1. Mg₃Zn₃In₄N₈ (space group C2): r2SCAN reciprocal of the direction-averaged inverse hole effective mass 0.190 m0
2. VSnS₂Se₂ (space group P3m1), +1.6% biaxial strain parallel to (0001): r²SCAN+rVV10 DOS within ~0.2 eV of E_F 0.358 states/eV per atom, DOS spin polarization near E_F 79.58 %, highest spin magnetic moment among all atomic sites 1.438 μ_B
3. MnFeCo₂Ni₄ (space group Pmm2), +2.25% biaxial strain parallel to (001): MEAM (force field) average volume per atom 11.5 Å³/atom
4. SnZr₂WSe₈ (space group P3m1): rev-vdW-DF2 heat of formation -0.79 eV atom⁻¹
5. Ir₅Sn₇ (space group I4mm), under uniaxial strain of -1.5% in the [001] direction: PBE mean ε_trans 0.422 %
6. Cs₂TiCl₆ (space group Fm3̄m), pressure: 3 GPa: PBEsol lowest q = 0 optical phonon frequency ν_opt (minus sign if imaginary) 67.13 cm^-1
7. Sr2HgB2O6 (space group R-3m), on the lattice of Ba2HgB2O6: r2SCAN ⟨d_NN⟩ 1.735 Å, ⟨d_NN⟩ (Sr site, 12-fold coordination) 2.895 Å
8. PbZnNCl (space group P3m1): GW (G0W0@PBE) theoretical direct band gap 2.447 eV
9. HfNiSi (space group F4̄3m), pressure: 4 GPa: PBEsol lowest q = 0 optical phonon frequency ν_opt (minus sign if imaginary) 256.9 cm^-1
10. alpha-GeTe (space group R3m): HSEsol theoretical band-gap energy 0.64 eV; vs experiment: optical gap 0.8 eV (crystalline, approximate absorption edge, probably Burstein-shifted above the true gap)
11. Mg₅In (space group R32): PBE heat of formation -0.04 eV atom⁻¹
12. Al₂B₂N₃As (space group Pmm2), with the lattice vectors of Al₂B₂N₃P: LDA theoretical band-gap energy 1.09 eV
13. Cd₇S₅Se₂ (space group I4̄m2), +1.12% shear deformation between [001] and [110]: rSCAN theoretical direct band gap 1.324 eV
14. YTaO4 (space group Cmmm): GW (G0W0@LDA) theoretical direct band gap 4.408 eV; vs experiment: YTaO4 (C2/c): band gap 5.0 eV (transmittance)
15. MgCd₂Se₃ (space group Cmc2₁): HSEsol theoretical direct band gap 2.067 eV
16. CrW2CN2 (space group Amm2), +1% uniaxial strain along [100]: r2SCAN average volume per atom 9.6 Å³/atom
17. Cd₃Zn (space group Pm3̄m): PBE (remark: doubtful) average Fermi velocity 13.26 10⁵ m/s
18. BaSr2Cl6 (space group P-6), -1.5% biaxial strain in the (0001) plane: PET-OMat-S (machine-learned potential) strain energy 2.555 meV atom⁻¹, direction-averaged in-plane stress σ_ip (positive for tension) -1.011 GPa
19. PbP, freestanding sheet: PBEsol theoretical direct band gap 0.609 eV
20. Zr₂Ta₂TiSe₁₀ (space group P3m1): vdW-DF-cx average volume per atom 22.9 Å³/atom
21. Na₆AsPO₈ (space group P23), pressure: 5 GPa: PBEsol average electron effective mass 0.47 m0
22. Al₂O₃ (space group R3m), +0.75% biaxial strain parallel to (0001): r2SCAN theoretical band-gap energy 4.92 eV; vs experiment: unstrained Al2O3 (α, R-3c): band gap 8.7 eV (single crystal)
23. WMoS₃Te (space group P3m1): HSE06 theoretical direct band gap 1.132 eV
24. ScBN2 (space group P3m1), on the lattice of AlBN2: r²SCANh theoretical band-gap energy 2.77 eV